DFT results

ilmenite-type MgGeO3 [R-3]; HSE; calculated Eg^dir: 5.919 eV [lab value: MgGeO3 (Pbca): optical gap = 5.68 eV (polycrystal, 295 K, diffuse reflectance)]
Ga3AlN4 [Pm], at 16 GPa; HSE06@PBE; calculated Eg^dir: 4.329 eV [lab value: Ga3AlN4 (alloy, P63mc): band gap = 3.95 eV (film, 106 nm, 300 K, spectroscopic ellipsometry)]
Na2SeO4 [Fddd]; GGA-PBE; calculated Eg^dir: 3.372 eV
GaP, sheet; HSE; calculated Eg^dir: 3.075 eV
Ta2LiNaO6 [R3]; HSE; calculated Eg^dir: 6.185 eV
Pb4S2SeTe [Pmm2], at 4 GPa; PBE0@PBE (remark: doubtful: the k-points may have missed a band edge, or a crossing of bands); calculated Eg^dir: 1.114 eV
cinnabar (HgS) [P3221], ε_biax = -3% in the (0001) plane; HSE; calculated Eg^dir: 1.802 eV [lab value: unstrained HgS (hexagonal, P3121): band gap = 2.0 eV (300 K)]
Al2B4N3P3 [Amm2]; r2SCAN+rVV10; calculated Eg^dir: 1.550 eV
KO3Br [R3m]; GGA-PBEsol; calculated Eg^dir: 3.838 eV
Zr3HfS8 [Pmm2]; GGA-PBE; calculated Eg^dir: 0.952 eV
InAlPSb [Pmm2]; GW (G₀W₀@LDA); calculated Eg^dir: 0.515 eV
InTe [C2/m]; HSE03 (remark: doubtful: the step to a band edge, which was taken from another method's bands, may not hold here); calculated Eg^dir: 0.570 eV [lab value: InTe (I4/mcm): band gap = 0.22 eV (polycrystal, optical absorption)]
ZrO2 [P21/c], using the TiO2 cell parameters; HSEsol; calculated Eg^dir: 5.781 eV [lab value: unstrained ZrO2 (monoclinic, P21/c): smallest direct gap = 5.3 eV (electron energy loss spectroscopy)]
InAl2GaO6 [R3], under +1.5% shear between [1-100] and [0001]; optB88-vdW; calculated Eg^dir: 3.436 eV
AuKC2N2 [R-3]; GGA-PBEsol; calculated Eg^dir: 2.410 eV
CdPbSSe [P3m1]; LDA; calculated Eg^dir: 0.297 eV
CoVSi [F-43m]; r²SCAN; calculated Eg^dir: 1.378 eV
Ge4SSe2Te [Pm], under uniaxial strain of +1% in the [010] direction, other dimensions fixed; HSE06@PBE; calculated Eg^dir: 0.893 eV
AlIn3Cu4O8 [P2/m], 2 GPa; r²SCAN; calculated Eg^dir: 0.975 eV
marcasite-type OsP2, under uniaxial strain of +2% in the [100] direction; GW (G₀W₀@PBE); calculated Eg^dir: 1.339 eV
Al2Zn2O5 [P63/mmc], 12 GPa; HSE; calculated Eg^dir: 4.130 eV
Lu4PN3 [Pm-3m]; PBE0; calculated Eg^dir: 0.602 eV
Ge3Si3N8 [Pm]; HSE03; calculated Eg^dir: 4.523 eV
Au3RbSe2 [P-3m1]; GGA-PBE; calculated Eg^dir: 2.012 eV